How well do first-principles methods describe C2H7AgN6O (P21/c)?

Volume
- calculated, r²SCAN+rVV10: 8.85 Å³/atom
- measured: 9.47 Å³/atom (296 K, diffraction)